Task: estimate the GGA-PBEsol result for K2PdCl4 (P4/mmm).
Answer: lattice constant a 6.985 Å, lattice constant c 4.093 Å, density 2.714 g/cm³, mean distance to the nearest neighbour 2.555 Å and mean distance from Cl to its nearest neighbour 2.292 Å
In the lab, it shows a = 7.026, c = 4.08 Å (diffraction) and a density of 2.67 g/cm³ (flotation).

Task: estimate the GGA-PBEsol result for a thin film exposing the (10-10) face of TaN (about 8 Å thick).
Answer: lattice constant a 2.896 Å, lattice constant b 5.179 Å, mean distance to the nearest neighbour 2.077 Å and height between the outermost atoms 5.603 Å

Task: estimate the GGA-PBEsol result for FeNi2 (Pmmm).
Answer: lattice constant a 2.460 Å, lattice constant b 3.506 Å, lattice constant c 7.408 Å, density 9.005 g/cm³, mean distance to the nearest neighbour 2.452 Å and shortest distance between two atoms 2.446 Å
As measured, FeNi2 (awaruite, Pm-3m) has a density of 8.1 g/cm³ (natural mineral, specific gravity, minor Co, S and SiO2).

Q: What does GGA-PBEsol give for MnP-type ZrTe?
A: The lattice constant a is 7.343 Å, the lattice constant b is 3.733 Å, the lattice constant c is 6.936 Å, the density is 7.644 g/cm³, the mean distance to the nearest neighbour is 2.856 Å and the shortest distance between two atoms is 2.856 Å.
When it is measured, a = 7.391, b = 3.772, c = 6.943 Å (293 K, diffraction, on the paper's own axes).